When MoMgO4 (C2/m) is measured, the volume is 13.23 Å³/atom (293 K, diffraction). RPBE predicts that beta-MoMgO4 in C2/m has an atomic volume of 14.5 Å³/atom.
revTPSS gives IrO2 (iridium oxide) in P42/mnm an Ir spin moment of 0.00 μ_B.
rVV10 gives Heusler Mn2VGa in Fm-3m a heat of formation of -0.21 eV atom⁻¹.
In experiments on MnS (F-43m), the volume is 21.95 Å³/atom (diffraction). B3LYP gives zinc-blende MnS an atomic volume of 22.8 Å³/atom.
In experiments on LaCu2 (P6/mmm), a = 4.346, c = 3.82 Å (300 K, powder X-ray diffraction). BEEF-vdW gives LaCu2 intermetallic in P6/mmm a lattice parameter a of 4.404 Å and a lattice parameter c of 3.840 Å.
In experiments on Ru (P63/mmc), the longitudinal speed of sound is 6530 m/s, the transverse speed of sound is 3740 m/s (hcp) and the Debye temperature is 600 K (hexagonal). vdW-DF-cx predicts that hcp Ru in P63/mmc has a longitudinal wave velocity vl of 7.08 km s⁻¹, a shear-wave speed of 4.12 km s⁻¹ and a Debye temp. of 573 K.
r²SCAN+rVV10 predicts that Ta3N5 (tantalum nitride) in Cmcm has a cohesion energy of 7.44 eV atom⁻¹.
As measured, TiN (Fm-3m) has a bulk modulus of 270 GPa (polycrystal, 298 K). vdW-DF2 predicts that rock-salt TiN in Fm-3m has a B0 of 246 GPa.